When cubic SrTiO3 (Pm-3m) (+1.5% biaxial strain in the (001) plane, other dimensions held) is calculated with r2SCAN, the calculated minimum direct band gap is 2.655 eV. In the lab, unstrained SrTiO3 (cubic perovskite, Pm-3m) shows a smallest direct gap of 3.77 eV (single crystal, 300 K, spectroscopic ellipsometry). When CdMnSeTe (R3m) is calculated with LDA (remark: not the ground state), the maximum spin magnetic moment on a single atom is 4.146 μB.